Calculated properties

At the r²SCAN level, IrPS (Pca21) shows an average Bader volume of Ir of 16.2 Å3, an average Bader volume of P of 13.2 Å3 and an average Bader volume of S of 16.1 Å3.
At the r²SCAN level, TiNbSnC (P6<sub>3</sub>mc) shows an E<sub>f</sub> of -0.65 eV/atom.
According to r²SCAN+rVV10, C4H2Ag2O4 (P21/c) has a band gap pressure coefficient of -58.1 meV/GPa, a computed band-gap deformation potential dE_g/d ln V of 2.14 eV, a computed change in the smallest direct energy gap per unit volumetric strain of 1.74 eV and a bulk modulus under hydrostatic loading of 36.9 GPa.
In experiments on Cd(OH)2 (P-3m1), the bulk modulus is 37.6 GPa (powder, 300 K, X-ray diffraction in a diamond anvil cell). According to r²SCAN, cadmium(II) hydroxide (Cm) has a band gap pressure coefficient of 19.6 meV/GPa, a computed band-gap deformation potential dE_g/d ln V of -1.24 eV, a computed change in the smallest direct energy gap per unit volumetric strain of -0.67 eV and a bulk modulus under hydrostatic loading of 63.4 GPa.
At the r²SCAN+U level, potassium barium hexanitrocuprate(II) (Fmmm) shows a μ<sub>0M</sub> of 0.037 T.
At the r²SCAN level, ytterbium oxyhydroxide (P2<sub>1</sub>/m) shows a modulus of the Yb atomic spin moment with SO coupling of 0.86 μ_B.
At the r²SCAN level, Sc<sub>2</sub>Rh<sub>5</sub>B<sub>4</sub> (Fmmm) shows an average Bader charge of Sc of 1.69 e, an average Bader charge of Rh of -0.62 e and an average Bader charge of B of -0.07 e.
According to r²SCAN, VCrC (P3m1) has a shortest Cr–C bond length of 1.96 Å and a shortest V–C bond length of 2.00 Å.